First-principles data

Calculations on ordered In0.75Ga0.25P in Pmm2 (-1.5% biaxial strain in the (001) plane) with HSE06@PBE yield a computed energy band gap of 1.61 eV. Experimentally, In0.75Ga0.25P (P63mc) has a band gap of 1.6 eV (nanostructure, 10 K, photoluminescence assigned to band-to-band emission). With PBE+D3(BJ), we obtain for AuSn3 intermetallic in Fm-3m (remark: without LO-TO splitting) an ω_max(Γ) of 100 1/cm. With GFN1-xTB (tight binding), we obtain for ordered W0.5Mo0.5Se1.75Te0.25 in P3m1 (remark: doubtful: it relaxed to a cell whose proportions differ from the given one's by over 8%) a cell volume per atom of 19.3 Å3/atom. Calculations on the lanthanum lutetium fluoride LaLuF6 in P2/m with DFT-PBEsol (remark: doubtful) yield a hole effective mass (harmonic mean over directions) of 1.995 m0.